First-principles data

Task: estimate the PBEsol result for HfZrO4 (Pc) (biaxial ε∥ = -0.8%, (001) plane).
Answer: mean atomic volume 11.0 Å³/atom

Task: estimate the SevenNet-l3i5 (machine-learned potential) result for InGa4P5 (Imm2).
Answer: E_f -0.37 eV atom⁻¹

Q: What does AM05 give for HgZnSTe (Pmm2) (biaxial ε∥ = +1.6%, (001) plane)?
A: The computed Eg is 0.00 eV.

Q: What does PET-OMat-S (machine-learned potential) give for MgCo3O4 (P3m1)?
A: The bulk elastic modulus is 128 GPa.

Task: estimate the rVV10 result for GeBiGa3Te7 (P3m1) (in the unit cell of GeBiSb3Te7).
Answer: average nearest-neighbour interatomic distance 2.978 angstrom and mean Ga-site bond distance (CN = 6) 3.036 angstrom

As measured, YZn (Pm-3m) has a C11 of 99.7 GPa (single crystal, single-crystal measurement) and a C12 of 46.5 GPa (single crystal, single-crystal measurement).
Q: What does PBE give for B2 YZn (Pm-3m)?
A: The electronic density of states near the Fermi level (within about 0.2 eV) is 1.143 states/eV per atom, the mean Fermi speed is 3.004 10⁵ m/s, the Hill shear modulus is 33.12 GPa, the VRH Young's modulus is 83.98 GPa, the elastic constant C11 is 89.88 GPa and the elastic constant C12 is 45.46 GPa.

Task: estimate the PBEsol result for TiCrN2 (P-3m1) (biaxial ε∥ = +1%, (0001) plane).
Answer: electronic density of states near the Fermi level (within about 0.4 eV) 0.594 states/eV per atom, spin polarization around the Fermi energy 31.35 %, maximum local spin moment 2.341 μB, elastic strain energy 2.878 meV per atom and average in-plane stress (tensile positive) 5.416 GPa

Q: What does PET-MAD-S 1.6 (machine-learned potential) give for a two-dimensional (2D) nanosheet of WMoS4 (uniaxial strain of +1.5% in the sheet plane, transverse to the shortest primitive vector)?
A: The elastic strain energy is 2.654 meV per atom and the 2D uniaxial stress σ (positive in tension) is 1.904 N/m.

Q: What does PBEsol give for Cd6SeTe5 (P-3m1) (remark: doubtful)?
A: The electronic density of states near the Fermi level (within about 0.4 eV) is 0.309 states/eV per atom.

In experiments on unstrained MgF2 (rutile, P42/mnm), the highest zone-centre phonon is 511.2 cm⁻¹ (single crystal, 300 K, Raman spectroscopy).
Q: What does PBE give for fluorite MgF2 (-3% axial strain in the [110] direction) (remark: without LO-TO splitting)?
A: The maximum zone-center phonon frequency (no LO-TO splitting) is 388 cm⁻¹.

Q: What does PBE give for HfZr3O8 (I-42m) (+1.5% axial strain in the [001] direction)?
A: The mean atomic volume is 11.6 Å³/atom.

Task: estimate the PET-OMat-S (machine-learned potential) result for PdNi3Si4 (Pm) (biaxial ε∥ = +1%, (100) plane).
Answer: mean atomic volume 13.0 Å³/atom

Q: What does PBEsol give for Si5C2Ge3 (I-4m2) (biaxial ε∥ = +2%, (001) plane)?
A: The electronic density of states near the Fermi level (within about 0.2 eV) is 0.113 states/eV per atom.

Q: What does r²SCAN give for Sc3GaN4 (P4/mmm)?
A: The a is 3.151 angstrom, the length of lattice vector c is 8.835 angstrom, the crystallographic density Dx is 4.935 g/cm^3, the average nearest-neighbour interatomic distance is 2.167 angstrom, the shortest Ga–neighbor distance in the first coordination shell is 2.150 angstrom and the largest Ga–ligand distance in the first coordination shell is 2.228 angstrom.

Task: estimate the PBE result for Fe3TlSn (Pnma).
Answer: mean atomic volume 16.6 Å³/atom

Task: estimate the PET-MAD-S 1.6 (machine-learned potential) result for ZrVSi2 (R-3m) (remark: doubtful: it relaxed to a cell whose proportions differ from the given one's by over 8%).
Answer: Hill shear modulus 81.21 GPa, VRH Young's modulus 202.4 GPa, elastic constant C11 245.4 GPa, elastic constant C12 63.37 GPa, elastic constant C13 100.1 GPa and elastic constant C33 180.8 GPa

Q: What does LDA give for InAlPSb (Pmm2) (in the unit cell of InGaPSb)?
A: The bulk elastic modulus is 64 GPa.

Q: What does LDA give for Pb2Si3C4Ge (P3m1) (+1.5% biaxial strain in the (0001) plane)?
A: The electronic density of states near the Fermi level (within about 0.2 eV) is 0.164 states/eV per atom.

Measurements on unstrained MgO (NaCl type, Fm-3m) find an electronic permittivity of 3. Measurements on unstrained MgO (periclase, Fm-3m) find a refractive index of 1.74 (visible light).
Task: estimate the PBE result for rock-salt MgO (biaxial ε∥ = -1.6%, (001) plane).
Answer: min. optical phonon freq. at Γ (imag. as negative) 330.4 cm⁻¹, mean high-frequency relative permittivity 3.136, n_avg (long-wavelength limit, mean over directions) 1.771 and linear birefringence (e-ray index minus o-ray index) 0.019

Task: estimate the r²SCAN result for a two-dimensional (2D) nanosheet of HfSTe (biaxial in-plane strain ε = +1%).
Answer: average in-plane stress σ2D (+ tensile, − compressive) 0.808 N/m

Q: What does rigid-ion Morse (force field) give for BaSrZr2O6 (R3m) (remark: doubtful)?
A: The min. optical phonon freq. at Γ (imag. as negative) is -67.95 cm⁻¹.

Task: estimate the r²SCAN result for LiNi2PbF9 (C2/c).
Answer: computed band gap on the k-point mesh, which may exceed the true gap (0 if below 0.1 eV) 0.00 eV

Experiment gives GeSb4Te7 (amorphous) an optical gap of 0.5 eV (film, optical transmission).
Q: What does r2SCAN+rVV10 give for hexagonal GeSb4Te7?
A: The computed Eg is 0.35 eV.

Q: What does vdW-DF-C09 give for B2NP (P-3m1)?
A: The electronic density of states near the Fermi level (within about 0.2 eV) is 0.097 states/eV per atom.